Calculated properties

PBEsol+U run on RbNiO6I [P312] finished: elastic tensor component C33 = 62.74 GPa, elastic tensor component C44 = 14.89 GPa, ν_VRH = 0.285, longitudinal wave velocity of the polycrystalline aggregate = 4.660 km/s, aggregate shear-wave velocity VS = 2.556 km/s, Debye temperature from elastic constants = 344.2 K
DFT-PBEsol run on tristrontium dibismuthide (Sr3Bi2) [R-3] finished: elastic tensor component C44 = 16.73 GPa, ν_VRH = 0.251, longitudinal wave velocity of the polycrystalline aggregate = 2.981 km/s, aggregate shear-wave velocity VS = 1.718 km/s, Debye temperature from elastic constants = 167.6 K
DFT-r2SCAN run on β-trilithium tantalate [C2/c] finished: cell volume per atom = 9 Å3/atom [expt.: volume = 9.43 Å³/atom (293 K, diffraction)]
DFT-r2SCAN run on SnMnS3 [P21/m] finished: DOS near EF (about ±0.2 eV) = 0.251 states/eV per atom, degree of spin polarisation around EF = 72.88 %, maximum local spin moment = 3.207 Bohr magnetons
MACE-MPA-0 (machine-learned potential) run on Nb7Ru [Im-3m] finished: longitudinal wave velocity of the polycrystalline aggregate = 5.377 km/s, aggregate shear-wave velocity VS = 2.231 km/s, Debye temperature from elastic constants = 289.5 K
DFT (LDA) run on Mg4La2PtCd [Amm2] finished: cell volume per atom = 23 Å3/atom
DFT-r2SCAN run on barium aluminum niobate (Ba2AlNbO6) [Fm-3m], (111) plane strained biaxially by -1% finished: strain energy = 3.547 meV per atom, average of the two in-plane principal stresses (tension taken as positive) = -4.183 GPa
DFT-PBEsol run on Ag2CuNiSn2 [Immm] finished: DOS near EF (about ±0.2 eV) = 0.447 states/eV per atom
mBJ run on As2Mg2O8Sr [R-3] finished: calculated band-gap energy = 5.9 eV
DFT (LDA) run on Mo4SSe3Te4 [Cm], +3.6% shear strain between [010] and [100] finished: effective mass of electrons = 0.57 mₑ
DFT-HSE06 run on GaIn2N5Sc2 [R-3m] finished: calculated band-gap energy = 2.9 eV
DFT-r2SCAN run on GeSiTe2Y4 [Imma], ordered, space group Imma, 62% unlike pairs finished: ρ = 5.373 g/cm3, mean nearest-neighbor separation = 2.945 Å, cell parameter a = 8.495 Å, lattice parameter b = 12.08 Å, c = 8.572 Å
DFT-r2SCAN run on Hf5Zn [P4/mmm] finished: cell volume per atom = 21 Å3/atom
DFT-PBEsol run on AlB5N6 [P3m1], under 6 GPa finished: static relative permittivity = 8
rev-vdW-DF2 run on ClGaS [Amm2] finished: cell volume per atom = 26 Å3/atom
DFT-PBEsol run on Fe8Mo [I4/mmm] finished: ρ = 9.348 g/cm3, mean nearest-neighbor separation = 2.363 Å, cell parameter a = 7.432 Å, c = 3.490 Å, ⟨d⟩ from the Fe site to its 12 NNs = 2.468 Å
DFT-r2SCAN run on CoMoTi [P3m1], in the unit cell of WMoCo finished: DOS near EF (about ±0.2 eV) = 1.065 states/eV per atom, average Fermi velocity = 2.852 10⁵ m/s, degree of spin polarisation around EF = -6.00 %, maximum local spin moment = 1.709 Bohr magnetons
MS2 run on MgO6Sc2Sn [P-3m1] finished: hole effective mass (harmonic mean over directions) = 1.749 mₑ
DFT-r2SCAN run on zinc-blende InP [F-43m], +2.25% shear strain between [001] and [110] finished: hole effective mass (harmonic mean over directions) = 0.175 mₑ, strain energy = 1.886 meV per atom, shear component of the stress tensor = 1.044 GPa [expt.: unstrained InP (F-43m): hole mass = 0.4 m_e (298 K)]
AM05 run on MoNb [R-3m] (remark: doubtful: it includes the strain energy of another functional's geometry) finished: total-energy difference E − E_Imm2 = 382.8 meV per atom
DFT-r2SCAN run on MnN2Pd [I-42d], -2.4% uniaxial strain parallel to [100] finished: DOS near EF (about ±0.2 eV) = 0.730 states/eV per atom, strain energy = 0.605 meV per atom, uniaxial stress (tension positive) = -1.695 GPa
vdW-DF2 run on GeInTi2 [P4/mmm] finished: lowest ω_opt(Γ) (< 0 if imaginary) = 78.31 1/cm
DFT-r2SCAN run on Rh4TiZnZr2 [R-3m] finished: calculated band-gap energy = 0.0 eV
DFT-HSE06 run on Hg4PbS5 [I4/mmm], under 2 GPa finished: DOS near EF (about ±0.2 eV) = 0.144 states/eV per atom